DFT results

| compound | symmetry | case | experiment | method | remark | result |
|---|---|---|---|---|---|---|
| tetradymite (Bi2Te2S) | - | bromine incorporated on the tellurium sublattice, on 1 of 14 sublattice sites | undoped Bi2Te2S (R-3m): band gap 0.22 eV (polycrystal, from the Seebeck coefficient against temperature) | optB88-vdW | - | calculated maximum bandgap in the neighbourhood of the Fermi energy 0.348 eV; calculated E_LUMO − E_HOMO 0.000 eV |
| orthorhombic Al3 As3 Ga2 Sb2 | Imm2 | neutral aluminum vacancy (next to 4 Sb), supercell size: 30 atoms | - | HSE06 | - | calculated maximum bandgap in the neighbourhood of the Fermi energy 0.673 eV; calculated E_LUMO − E_HOMO 0.000 eV |
| triclinic Fe1 Mg1 O5 P1 | P1 | neutral hydrogen interstitial, supercell size: 32 atoms | - | optB88-vdW | doubtful | calculated maximum bandgap in the neighbourhood of the Fermi energy 0.428 eV |
| tetragonal Ga1 Na1 Te2 | I-42d | - | - | optB88-vdW | - | calculated maximum bandgap in the neighbourhood of the Fermi energy 1.399 eV; calculated E_LUMO − E_HOMO 1.399 eV |
| NaICl2 | R-3m | Te substituting for I, 1 in 7 | - | PBEsol | doubtful | calculated maximum bandgap in the neighbourhood of the Fermi energy 0.465 eV |
| In2AlN3 | P63mc | neutral Al-on-In antisite (site 1 of 2), 48-atom cell | - | DD-RSH-CAM | - | calculated maximum bandgap in the neighbourhood of the Fermi energy 1.799 eV; calculated E_LUMO − E_HOMO 1.799 eV |
| Cd3SnSe4 | I-42m | Pb substituting for Sn, 1 in 4 | - | HSE06 | - | calculated maximum bandgap in the neighbourhood of the Fermi energy 1.536 eV; calculated E_LUMO − E_HOMO 1.536 eV |
| rhombohedral B1 Be2 F2 Fr1 O3 | R32 | - | - | r2SCAN | - | calculated maximum bandgap in the neighbourhood of the Fermi energy 6.175 eV; calculated E_LUMO − E_HOMO 6.175 eV |
| rhombohedral F6 Sn1 Sr1 | R-3 | - | - | HSE12s | - | calculated maximum bandgap in the neighbourhood of the Fermi energy 8.707 eV; calculated E_LUMO − E_HOMO 8.707 eV |
| RbPbAs | P63mc | - | - | M06-2X | - | calculated maximum bandgap in the neighbourhood of the Fermi energy 2.044 eV; calculated E_LUMO − E_HOMO 2.044 eV |
| Rb2PoBr6 | I4/m | Cl substituting for Br (3-fold site), 1 in 24 | - | DD-PBE0 | - | calculated maximum bandgap in the neighbourhood of the Fermi energy 4.663 eV; calculated E_LUMO − E_HOMO 4.663 eV |
| Cu2HgSiS4 | Pmn21 | Bi substituting for Hg, 1 in 4 | - | HSE06 | doubtful: a missing or small moment may come from starting with too little spin, or none | calculated maximum bandgap in the neighbourhood of the Fermi energy 1.560 eV; calculated E_LUMO − E_HOMO 0.000 eV |
| Al6P2As3Sb | P3m1 | - | - | DD-RSH-CAM | - | calculated maximum bandgap in the neighbourhood of the Fermi energy 1.171 eV; calculated E_LUMO − E_HOMO 1.171 eV |
| tetragonal Mn1 S4 Sc2 | I4_1/amd | - | Mn1 S4 Sc2 (cubic spinel, Fd-3m): ordered moment 5.27 μB (single crystal, for Mn, 1.38 K, single-crystal neutron diffraction refinement) | HSE06 | not the ground state | calculated maximum bandgap in the neighbourhood of the Fermi energy 1.683 eV; calculated E_LUMO − E_HOMO 1.683 eV; largest local magnetic moment (spin contribution) 4.380 Bohr magnetons |
| trigonal Cl6 K1 Rb2 Rh1 | P-3m1 | neutral interstitial rhodium, supercell size: 30 atoms | - | DSH | doubtful | calculated maximum bandgap in the neighbourhood of the Fermi energy 1.697 eV; calculated E_LUMO − E_HOMO 1.353 eV |
| orthorhombic Cl1 H3 K4 | Cmmm | neutral potassium vacancy (next to 1 Cl and 5 H), supercell size: 48 atoms | - | r2SCAN | - | calculated maximum bandgap in the neighbourhood of the Fermi energy 4.170 eV; calculated E_LUMO − E_HOMO 0.000 eV |